Calculated properties

With EAM (force field), we obtain for Co4Cu5 (I4/mmm) a volume of 11.5 Å³ per atom.
Calculations on tetragonal Pt3Cu (I4/mmm) with DFT-PBEsol yield a formation energy of -0.07 eV per atom.
With DFT-PBEsol, we obtain for tetragonal VCuAl2 (P4/mmm) a resistivity times mean free path, ρλ (mean over directions) of 15.75 10⁻¹⁶ Ω m², a resistivity times mean free path, ρλ (in the basal plane) of 17.40 10⁻¹⁶ Ω m², a resistivity times mean free path, ρλ (along c) of 13.25 10⁻¹⁶ Ω m², a Poisson's ratio (Hill average) of 0.241, a longitudinal speed of sound in a polycrystal of 7.101 km/s and a transverse speed of sound in a polycrystal of 4.146 km/s.
In the lab, Si0.70Ge0.30 (alloy, amorphous) shows an optical gap of 1.5 eV (film, hydrogenated amorphous alloy). Calculations on rhombohedral Ge3Si7 (R3m) ((0001) biaxial strain, ε∥ = +1.5%, ε⊥ = 0) with AM05 yield a theoretical band gap of 0.44 eV.
With DFT-PBEsol, we obtain for hexagonal BaCaAs2 (P-6m2) (-2% [1-100] uniaxial strain) a theoretical band gap of 0.00 eV.
With DSH, we obtain for monoclinic Sr2P2O7 (C2/m) ([001]–[010] shear strain: +3.38%) a theoretical smallest direct gap of 9.549 eV.
With DFT-PBEsol, we obtain for monoclinic Ba2TlInSb2 (Cm) a bulk modulus of 32 GPa.
Calculations on orthorhombic Ba4BiAsO8 (Cmmm) (-0.75% [100] uniaxial strain) with DFT-PBEsol yield a theoretical smallest direct gap of 1.872 eV.
Calculations on Zr2NbIr (Ama2) with GAM yield a density of states within about 0.2 eV of the Fermi level of 1.011 states/eV per atom.
Calculations on spinel CdRh2O4 with PET-MAD-S 1.6 (machine-learned potential) yield a volume of 12.1 Å³ per atom.
With GW (G0W0 from HSE06), we obtain for B2Cl3I3 (Pm) (at 3 GPa) a theoretical smallest direct gap of 5.083 eV.
Calculations on rhombohedral HgZn4SSe4 (R3m) with DFT-HSE06 yield a theoretical smallest direct gap of 1.191 eV.
With PET-OMat-S (machine-learned potential), we obtain for orthorhombic Mg4MnSe2Te3 (Imm2) (fixed Cd4MnSe2Te3 cell) a lowest optical phonon at the zone centre (negative if imaginary) of 39.58 cm⁻¹.
With DFT-PBEsol, we obtain for tetragonal YTi2N3 (I4/mmm) (P = 3 GPa) a lowest optical phonon at the zone centre (negative if imaginary) of 195.3 cm⁻¹.
With ωB97X, we obtain for tetragonal LiCo2GaO4 (I-42m) a theoretical band gap of 8.13 eV.
Calculations on cubic HfIrCo4 (F-43m) with SevenNet-l3i5 (machine-learned potential) yield a volume of 13.0 Å³ per atom.
With DFT-HSE06, we obtain for tetragonal AuInI4 (I-4) (fixed AgInI4 cell) a theoretical band gap of 2.64 eV.
Calculations on trigonal ZnTaF6 (P312) with DFT-r2SCAN yield a density of 5.867 g/cm³, a mean distance to the nearest neighbour of 1.989 Å, a lattice constant a of 4.950 Å, a lattice constant c of 4.806 Å and a mean distance from the Ta site to its 6 nearest neighbours of 1.983 Å.
With evGW@r²SCAN, we obtain for In2AlGaSe6 (P1) a theoretical band gap of 2.49 eV.
With GW (G0W0 from HSE06), we obtain for triclinic SrB2SiS6 (P1) (fixed BaB2SiS6 cell) a theoretical band gap of 4.56 eV.
Calculations on RbAgF2 (R-3m) with DFT-HSE06 yield a theoretical smallest direct gap of 5.295 eV.
With SCAN, we obtain for A15 Mo3Ir (P = 2.5 GPa) a density of states within about 0.2 eV of the Fermi level of 0.963 states/eV per atom.
Calculations on hexagonal Ni2GeSb (P-6m2) with DFT-PBEsol yield a mean Fermi velocity of 6.299 10⁵ m/s, a Drude plasma energy (mean over directions) of 6.441 eV, a Drude plasma energy (in the basal plane) of 6.819 eV, a Drude plasma energy (along c) of 5.610 eV, a resistivity times mean free path, ρλ (mean over directions) of 8.647 10⁻¹⁶ Ω m² and a resistivity times mean free path, ρλ (in the basal plane) of 7.637 10⁻¹⁶ Ω m².
With PET-OMat-S (machine-learned potential), we obtain for MnTiF6 (R-3) (remark: without LO-TO splitting) a highest zone-center phonon of 616 cm⁻¹.
With DFT (LDA), we obtain for Sc3MoRu2 (P4/mmm) a density of states within about 0.2 eV of the Fermi level of 0.950 states/eV per atom.
Calculations on ZnGa2SnN4 (Pmm2) with DFT-r2SCAN yield a lattice constant a of 3.281 Å, a lattice constant b of 6.549 Å, a lattice constant c of 4.633 Å, a density of 6.331 g/cm³ and a mean distance to the nearest neighbour of 1.964 Å.
Experimentally, MnAlGe (P4/nmm) at ambient pressure has a volume of 15.15 Å³/atom (diffraction). Calculations on C38-type MnAlGe (P = 20 GPa) with r²SCAN+rVV10 yield a volume of 13.0 Å³ per atom.
When NaLuS2 (R-3m) is measured, the volume is 21.49 Å³/atom (293 K, diffraction). Calculations on rhombohedral NaLuS2 (R-3m) with PET-MAD-S 1.6 (machine-learned potential) yield a volume of 21.5 Å³ per atom.
With DD-r²SCANH+SOC, we obtain for monoclinic PbZn5S4Te2 (Cm) a theoretical band gap of 2.24 eV.
Calculations on tetragonal Mn3AuN (P-4m2) with MACE-MPA-0 (machine-learned potential) (remark: doubtful) yield an elastic Debye temperature of 382.5 K.
Calculations on InB3Sb2As2 (Amm2) with DFT-r2SCAN yield a density of states within about 0.2 eV of the Fermi level of 0.165 states/eV per atom.
With DFT-HSE06, we obtain for orthorhombic Ba2MgP2 (Cmc21) a theoretical band gap of 1.62 eV.